Calculated properties

| compound | symmetry | case | method | remark | result | experimental value |
|---|---|---|---|---|---|---|
| hexagonal SeSr3Te2 | P-6m2 | - | PBEsol | - | computed largest eigenvalue gap in the neighborhood of the Fermi level 1.773 eV; computed HOMO-LUMO gap 1.773 eV | - |
| Ti2CN | R-3m | (11-20) surface, 6.0 Å film | WC | - | electronic density of states near the Fermi level (within about 0.2 eV) 0.568 states/eV per atom | - |
| rhombohedral AsGeMgP | R3m | (11-20)-oriented surface, d_slab = 4.0 Å | PBEsol | - | nearest-neighbor distance averaged over all atoms 2.348 Å; distance between the top and bottom atomic planes of the slab 3.072 Å; shortest interatomic contact 2.250 Å | - |
| monoclinic Al6AsN4P | Cm | - | BLYP | - | electron effective mass 0.38 mₑ | - |
| monoclinic Al3AsBi3In | Cm | - | r²SCAN+rVV10 | doubtful: it includes the strain energy of another functional's geometry | E_form -0.07 eV atom⁻¹ | - |
| tetragonal N5Sc4Y | I4/m | - | PET-MAD-S 1.6 (machine-learned potential) | - | bulk modulus B 179 GPa | - |
| rhombohedral AlInO3 | R32 | - | MACE-MPA-0 (machine-learned potential) | - | C44 79.94 GPa; maximum phonon frequency at Γ (simulation cell) 654.6 cm⁻¹; Poisson's ratio νH in the Hill approximation 0.299; longitudinal sound speed in the polycrystalline material 7.199 km/s; vt (polycrystal) 3.855 km/s; Debye temperature from elastic constants 579.1 K | - |
| BiTeCl | P63mc | sheet, 4 layers | r²SCAN+D3(BJ) | doubtful | WF 7.10 eV | BiTeCl (P63mc): work function 4.5 eV ((001) face, 300 K, secondary photoelectron cutoff) |
| monoclinic Bi3Ge4SbTe10 | Pm | - | PBE | - | mh* (harmonic average over directions) 0.390 mₑ; alloy formation enthalpy from the Cm parent compounds Ge2Sb2Te5 and Ge2Bi2Te5 0.074 meV per atom | - |
| rhombohedral Cl6NiTi | R3 | ultrathin sheet, 1L | PBE | - | maximum local spin moment 1.450 μ_B | - |
| TaSiC2 | P3m1 | neutral C vacancy (next to 4 Ta), 32-atom cell | PBE | - | mean outward relaxation of the nearest neighbours around the defect -0.218 Å; displacement d_max of the most displaced host atom 0.260 Å | - |
| monoclinic Ge3O8Si | C2/m | neutral point defect Ge_Si, 48-atom supercell, referenced to the pure elements | PBEsol | - | E_f 3.05 eV | - |